crystal; symmetry; theory; result; expt.
ZrCs2F6; No. 225; HSE06 hybrid DFT; calculated min. direct gap 9.41 eV; -
Mn2NpSi2; No. 71; r2SCAN meta-GGA; atomic volume 16.7 A^3/atom; -
LiBeN; Pnma; DFT (PBE); bulk elastic modulus 145 GPa; -
CrB-type CaSi; No. 63; r2SCAN+rVV10; atomic volume 23.5 A^3/atom; volume 24.22 Å³/atom (diffraction)
Ca(OH)2·5H2O; No. 1; r2SCAN+D3; E_f -1.29 eV per atom; -
Cu2GeSe3; No. 146; r2SCAN meta-GGA; E_f -0.21 eV per atom; Cu2GeSe3 (Cc): formation enthalpy -170 kJ/mol (at 298 K, by electromotive force measurements)
CoGeTe; No. 61; r2SCAN+rVV10; "ρ 8.18 g/cc; signed distance to the hull of all other phases (positive above) 7 meV per atom; E_coh per atom 4.01 eV per atom"; -
GaMnLi3O4; No. 112; r2SCAN meta-GGA; atomic volume 10.6 A^3/atom; -